Calculated properties

## MgCaZn3O5 (Imm2)
HSE06 results
E_form: -1.98 eV/atom

## CsRbHCl (R3m), +1.6% (0001) biaxial strain
PBEsol results
minimum optical phonon frequency ω_min at the Γ point (imaginary modes negative): 49.47 1/cm

## beta-Si3N4 (P6_3/m), +1.5% biaxial strain in (0001), no Poisson relaxation
r2SCAN+rVV10 results
E(ε) − E(0): 8.695 meV per atom
average in-plane stress (σxx + σyy)/2 (tensile > 0): 9.137 GPa

## NiSn2 (I4/mcm)
r2SCAN+rVV10 results
volume: 18.5 A^3/atom

## LaSeO3F (P-1), uniaxially strained by -4.5% along [001], zero transverse strain
G0W0+BSE results
remark: doubtful
EB of the lowest-lying direct exciton: 1.641 eV
E_opt (first bright exciton): 5.354 eV
n(589 nm) with excitonic effects: 1.743

## HgCd4STe4 (R3m), on the lattice of HgZn4STe4
r2SCAN results
average nearest-neighbour interatomic distance: 2.607 Å
d_avg (Cd site to first-shell neighbours): 2.617 Å

## ZnAl2Se4 (P-42m), under uniaxial strain of +0.75% in the [110] direction
HISS results
calculated energy band gap: 3.55 eV
measured: unstrained ZnAl2Se4 (I-4): band gap 3.52 eV (13 K, optical energy gap)

## Ti2VAg (P4_2/mmc)
WC results
mean density of states in a window of roughly ±0.2 eV centred on EF: 0.950 states/eV per atom

## RuIrNi2Al4 (Pmm2)
MS-B86bl results
mean density of states in a window of roughly ±0.2 eV centred on EF: 0.429 states/eV per atom

## SnSbAsO6 (P312)
PBEsol results
E_form: -1.34 eV/atom

## LaAuZnAs2 (P3m1)
PBEsol results
remark: without LO-TO splitting
top zone-centre optical mode: 193 1/cm

## Li2TlSbO4 (I-42m)
GAM results
minimum optical phonon frequency ω_min at the Γ point (imaginary modes negative): 75.15 1/cm
mean electronic dielectric constant ε∞: 4.123
static refractive index n(0) averaged over directions: 2.031
refractive index difference ne − no: -0.057

## Ba4Tl3InBi2As2 (Cm)
r2SCAN results
compression modulus: 30 GPa

## orthorhombic CdP2
r2SCAN results
lattice parameter a: 9.937 Å
length of lattice vector b: 5.429 Å
c-axis lattice parameter: 5.193 Å
crystallographic density Dx: 4.134 g/cm³
average nearest-neighbour interatomic distance: 2.295 Å
measured: a = 9.9, b = 5.408, c = 5.171 Å (diffraction, on the paper's own axes), density 4.18 g/cm³ (α, single crystal, X-ray)

## Ba3Sc4O9 (R-3)
PBEsol results
minimum optical phonon frequency ω_min at the Γ point (imaginary modes negative): 52.59 1/cm
mean electronic dielectric constant ε∞: 4.757
static refractive index n(0) averaged over directions: 2.181
refractive index difference ne − no: 0.062

## BaCaMo4O8 (Amm2), under uniaxial strain of +2.4% in the [001] direction
r2SCAN+SOC results
mean density of states in a window of roughly ±0.4 eV centred on EF: 0.303 states/eV per atom
E(ε) − E(0): 5.660 meV per atom
tension-positive uniaxial stress: 6.317 GPa